Calculated properties

cubic perovskite SrFeO$_3$ (+1% (111) biaxial strain) was studied in optPBE-vdW, where its net magnetization equals 0.69 μB per atom. When unstrained SrFeO3 (Pm-3m) is measured, the saturation moment per atom is 0.7 μB (in a saturating field, 4 K, pulsed-field magnetization along [111]). Within PBEsol, tetragonal K$_2$MnBr$_4$ (potassium manganese bromide) (space group I4/mmm, no. 139) (at the lattice parameters of Rb$_2$MnBr$_4$) is found to have a net magnetization of 0.71 μB per atom. Within PBEsol, B2 ErZn (space group Pm-3m, no. 221) (at the lattice parameters of YZn) is found to have a net magnetization of 1.19 μB per atom. tetragonal intermetallic FeCo$_2$Sn (space group P4/mmm, no. 123) was studied in PBEsol, where its net magnetization equals 1.31 μB per atom. In the lab, FeCo2Sn (Fm-3m) shows a saturation moment per atom of 1.295 μB (film, 5 K, magnetometry). orthorhombic CsUZrTe$_5$ (cesium uranium zirconium telluride) (space group Pmma, no. 51) (strained +1.5% in shear between [001] and [010]) was studied in r2SCAN (remark: doubtful), where its net magnetization equals 0.26 μB per atom. tetragonal Co$_2$VGeSi$_2$ (space group P4/mmm, no. 123) was studied in MS0 (remark: doubtful), where its net magnetization equals 0.11 μB per atom. Within PBEsol, tetragonal RuCoSi (ruthenium cobalt silicide) (space group P4/nmm, no. 129) is found to have a net magnetization of 0.16 μB per atom. cubic Rb$_2$LiHoF$_6$ (rubidium lithium holmium fluoride) (space group Fm-3m, no. 225) was studied in PBEsol, where its net magnetization equals 0.40 μB per atom. Within WC, tetragonal ZnMnAsO (space group P4/nmm, no. 129) (FM configuration) is found to have a net magnetization of 1.05 μB per atom. Within PBEsol, orthorhombic BaNd$_2$O$_4$ (barium neodymium oxide) (space group Cmcm, no. 63) is found to have a net magnetization of 0.86 μB per atom. Within PBEsol, orthorhombic Gd$_3$RuO$_7$ (gadolinium ruthenium oxide) (space group Cmcm, no. 63) (-0.75% (010) biaxial strain) is found to have a net magnetization of 2.18 μB per atom. FeZn3O4 (space group Amm2) (spins parallel) was studied in PBEsol+U, where its net magnetization equals 0.50 μB per atom.